First-principles data

BaCu (space group P6₃/mmc, #194) was studied in DFT-r2SCAN, where its bulk modulus equals 18 GPa.

The (111) surface of Li2Cd3GeTe3Se3 (space group P1) was studied in DFT-r2SCAN (remark: may be polar), where its surface energy equals 0.31 J/m².

Within DFT-r2SCAN, GdZn₃P₃ (space group P6₃/mmc, #194) (remark: the magnetic order is undecided) is found to have a largest atomic moment of 6.99 μB.

zinc-blende Sn₀.₅Si₀.₅ was studied in DFT-r2SCAN, where its volume equals 27.2 Å³ per atom.

LaOSe (space group Cmce, #64) (temperature: 900, bands: hse06, carriers: electrons, doping: 19) was studied in strained cells' stresses (r2SCAN), where its longitudinal modulus, as AMSET was given it equals 143 GPa.

Ag₂ScIrO₄ (space group P3̄1m, #162) (temperature: 300, grain: 50) was studied in Boltzmann equation in r2SCAN, where its mean lattice thermal conductivity at 300 K by the Boltzmann equation in r2SCAN equals 7.39 W/(m K), its lattice thermal conductivity in its worst direction at 300 K by the Boltzmann equation in r2SCAN equals 6.51 W/(m K), its ratio of the best direction's lattice thermal conductivity to the worst's at 300 K by the Boltzmann equation in r2SCAN equals 1.41, its mean width of the phonons, as a share of their frequency, at 300 K by the Boltzmann equation in r2SCAN equals 1.66 %, its share of the lattice thermal conductivity that is tunnelling between modes at 300 K by the Boltzmann equation in r2SCAN equals 5.54 % and its mean lattice thermal conductivity in r2SCAN at 300 K in grains of 50 nm equals 4 W/(m K).

Within r2SCAN+U, MgMn₅O₇F (space group R3m, #160) is found to have a net moment of 0.00 μB per atom.

Na₆Cu₃Ti₂SnO₁₂ (space group C2/m, #12) was studied in r2SCANh, where its computed band gap with spin-orbit coupling equals 2.81 eV, its density equals 4.72 g/cm³ and its energy above competing phases equals 43 meV/atom.

Within DFT-HSE06, zinc fluosilicate (ZnSiF₆) (space group R3̄, #148) (temperature: 300) is found to have a lattice thermal conductivity along c at 300 K by the Boltzmann equation in HSE06 of 3.98 W/(m K).

Experiment gives PtS2 (P-3m1) a formation enthalpy of -108.8 kJ/mol. 1T-platinum disulphide was studied in optB86b-vdW, where its energy of formation equals -0.41 eV per atom.

Lu3Cu3Sb4 (space group I-43d) (temperature: 300) was studied in r2SCAN+rVV10, where its lattice thermal conductivity along c at 300 K by the Boltzmann equation in r2SCAN equals 2.04 W/(m K).

Within r2SCAN+rVV10, NiGeS (space group Pca2₁, #29) is found to have a volume of 14.6 Å³ per atom.

a (1̄22)-oriented Li₇AlGe₂P₆ surface (space group P1, #1) was studied in DFT-r2SCAN, where its surface energy equals 0.56 J/m².

The (10-1) surface of KBiP2S6 (space group P21) was studied in DFT-r2SCAN, where its ionization potential equals 6.08 eV.

Within DFT-r2SCAN, silver chromium thiophosphate (AgCrP₂S₆) (space group P312, #149) is found to have a lead of parallel spins over the best other order of 1 meV per magnetic atom.

AgCu₃O₂ (space group R3̄m, #166) (temperature: 300) was studied in Boltzmann equation in PET-MAD, on a structure that the potential relaxed and DFT didn't, where its share of the lattice thermal conductivity that is tunnelling between modes at 300 K by the Boltzmann equation in a learned potential equals 6.11 %, its share of the heat-carrying phonons' scattering that is by four-phonon collisions at 300 K by the Boltzmann equation in a learned potential equals 17.7 %, its free path beyond which half of the heat is carried at 300 K by the Boltzmann equation in a learned potential equals 6.7 nm, its lattice thermal conductivity along a at 300 K by the Boltzmann equation in a learned potential equals 2.55 W/(m K), its lattice thermal conductivity along b at 300 K by the Boltzmann equation in a learned potential equals 2.55 W/(m K) and its lattice thermal conductivity along c at 300 K by the Boltzmann equation in a learned potential equals 3.38 W/(m K).

Within r2SCAN+U, TaVO₄ (space group Pmm2, #25) (remark: the magnetic order is undecided) is found to have a net moment of 0.06 μB per atom.

CaTa₃ON₅ (space group Iba2, #45) was studied in DFT-HSE06, where its net moment equals 0.00 μB per atom.

When La2Ti2O7 (P21) is measured, the density is 5.78 g/cm³ (monoclinic layered perovskite, theoretical density from unit cell). Within r2SCAN+U, lanthanum dititanate (La₂Ti₂O₇) (space group P2₁, #4) is found to have a density of 5.75 g/cm³ and an energy above competing phases of -26 meV/atom.

Zr₃Nb₂WC₆ (space group C2/m, #12) was studied in DFT-r2SCAN, where its net moment equals 0.00 μB per atom.

V₂SiO₅ (space group Fddd, #70) (temperature: 600) was studied in Boltzmann equation in the hybrid HSE06 (remark: without scattering by spins), where its mean lattice thermal conductivity in HSE06 at 600 K equals 7.7 W/(m K), its lattice thermal conductivity in its worst direction at 600 K by the Boltzmann equation in HSE06 equals 4.19 W/(m K) and its ratio of the best direction's lattice thermal conductivity to the worst's at 600 K by the Boltzmann equation in HSE06 equals 2.31.

ordered AuCd₀.₇₅Zn₀.₂₅ (space group P4/mmm, #123) was studied in DFT-r2SCAN, where its shear modulus equals 18 GPa and its Young's modulus equals 51 GPa.

Within DFT-HSE06, Y2ThGe4Si8O4 (space group R-3m) is found to have a computed band gap of 0.98 eV.

Ba₂CdNbO₆ (space group Fm3̄m, #225) was studied in DFT-r2SCAN, where its bulk modulus equals 113 GPa.

The (112) surface of Nb6IrSi (space group Pmna) was studied in DFT-r2SCAN, where its surface energy equals 2.60 J/m².

Within DFT-r2SCAN, 1T-TaS2 (space group P-3m1) is found to have a width of the hyperbolic range of photon energy of 0.29 eV, a chroma C* of 22, a lightness L* of 71, a redness a* of -3, a yellowness b* of 21 and a least plasma energy over polarisations of 2.17 eV.

Measurements on CuInSe0.5S1.5 (alloy, I-42d) find a band gap of 1.33 eV (film, 295 K, optical transmission). ordered CuInSe₀.₅S₁.₅ (space group C2, #5) was studied in DFT-HSE06, where its computed band gap equals 1.18 eV.

Within DFT-r2SCAN, ZrPd6In (space group Fm-3m) is found to have a net moment of 0.00 μB per atom.

nickelic oxide (Ni₂O₃) (space group C2/m, #12) was studied in r2SCAN+U, where its bulk modulus equals 136 GPa.

Within DFT-r2SCAN, Mg₅Al₁₆O₃ (space group I4/mmm, #139) is found to have a shear modulus of 43 GPa and a Young's modulus of 111 GPa.

a (110)-oriented ordered Hg₀.₅Cd₁.₅InAsS₂ surface (space group Pmn2₁, #31) was studied in DFT-r2SCAN, where its surface energy equals 0.54 J/m².

ordered Ge₀.₅Si₀.₅Se (space group P2₁/m, #11) was studied in r2SCAN with spin-orbit coupling, where its inversion energy by r2SCAN (negative if inverted) equals -0.16 eV.